Task: estimate the GGA-PBEsol result for ordered Zr0.5Ti0.5O2 (space group Pmma, #51) (ε_biax = -4.5% in the (001) plane).
Answer: E(ε) − E(0) 44.34 meV/atom and average in-plane normal stress (+ tensile, − compressive) -12.08 GPa

Q: What does HSE03 give for ordered Sb0.5As1.5Ga (space group P3m1, #156)?
A: The computed band gap E_g is 0.00 eV.

Q: What does DFT-LDA give for rhombohedral antimony selenide (space group R-3m, #166) (remark: without LO-TO splitting)?
A: The highest-frequency Γ mode without LO–TO splitting is 207 cm-1.
Experiment gives Sb2Se3 (orthorhombic Pbnm, Pnma) a highest zone-centre phonon of 213.3 cm⁻¹ (single crystal, Raman spectroscopy).

Task: estimate the DFT-LDA result for CoMnNi (space group P3m1, #156) (ε_biax = +3% in the (0001) plane).
Answer: density of states N(E) averaged over approximately E_F ± 0.2 eV 1.812 states/eV per atom, average Fermi velocity 2.318 10⁵ m/s and largest on-site spin moment 0.001 μ_B

Q: What does DFT-LDA give for Ag2CoCu (space group R3m, #160) (-2% uniaxial deformation along [0001])?
A: The average volume per atom is 13.4 Å^3/atom.

Task: estimate the r²SCAN result for O6Sn2TiZr (space group P4mm, #99).
Answer: directional harmonic mean hole mass ⟨1/m_h*⟩⁻¹ 0.519 m_e and E − E(Pmm2) -8.53 meV/atom

Q: What does rigid-ion Morse (force field) give for CaO7Sr2Ti2 (space group I4mm, #107) (-0.75% uniaxial deformation along [001])?
A: The average volume per atom is 12.7 Å^3/atom.

Q: What does GGA-PBEsol give for Si5Sn (space group I-4m2, #119)?
A: The mass density is 3.240 g/cm³, the mean nearest-neighbour distance is 2.404 angstrom, the unit-cell parameter a is 3.964 angstrom, the c-axis lattice parameter is 16.91 angstrom and the mean bond length between the Sn site and its 4 nearest neighbours is 2.544 angstrom.